Calculated properties

ordered Ge<sub>0.5</sub>Si<sub>0.5</sub>C (P-6m2), +1.5% (0001) biaxial strain
functional: r²SCAN+rVV10
atomic volume: 15.6 A^3/atom

InYB<sub>2</sub>N<sub>4</sub> (Pmm2)
functional: GGA-PBE
atomic volume: 11.4 A^3/atom

PtNiGeSi (Pm), -0.5% (010) biaxial strain
functional: GGA-PBE
atomic volume: 14.5 A^3/atom

BiSbSe3 (Pnma), -2% uniaxial strain along [010]
functional: PBE+D3(BJ)
atomic volume: 26.7 A^3/atom

Nb<sub>3</sub>WO<sub>8</sub> (Immm), under 20 GPa pressure
functional: PET-OMat-S (machine-learned potential)
atomic volume: 11.4 A^3/atom

ordered WS<sub>0.75</sub>Se<sub>1.25</sub> (P3m1)
functional: PET-MAD-S 1.6+D3(BJ) (machine-learned potential)
atomic volume: 19.7 A^3/atom

ordered NbW<sub>0.5</sub>Mo<sub>0.5</sub> (P2/m)
functional: DFT-LDA
atomic volume: 16.0 A^3/atom

ZrGe (Fm-3m)
functional: DFT-LDA
atomic volume: 19.3 A^3/atom

BiAsSTe<sub>2</sub> (R3m)
functional: r²SCAN+rVV10
atomic volume: 28.6 A^3/atom

WZ InP
functional: r2SCAN meta-GGA
atomic volume: 25.7 A^3/atom
experimental value: InP (F-43m): volume = 25.41 Å³/atom (diffraction)

CaZrO2S (P4/mmm)
functional: MACE-MPA-0 (machine-learned potential)
atomic volume: 17.7 A^3/atom

Cu2ZnSnSe4 (I-42m), -1.6% biaxial strain in the (001) plane
functional: DFT-LDA
atomic volume: 21.8 A^3/atom
experimental value: unstrained Cu2ZnSnSe4 (I-42m): volume = 22.93 Å³/atom (diffraction)

Cs3NbO8 (I-42m)
functional: MACE-MPA-0 (machine-learned potential)
atomic volume: 20.0 A^3/atom

CaNi<sub>2</sub>Ge<sub>2</sub> (I4/mmm)
functional: MACE-MPA-0 (machine-learned potential)
atomic volume: 16.7 A^3/atom

YScO<sub>3</sub> (P3m1)
functional: GGA-PBEsol
atomic volume: 12.1 A^3/atom

ordered W<sub>0.75</sub>Mo<sub>0.25</sub>SeTe (P3m1)
functional: rev-vdW-DF2
atomic volume: 22.9 A^3/atom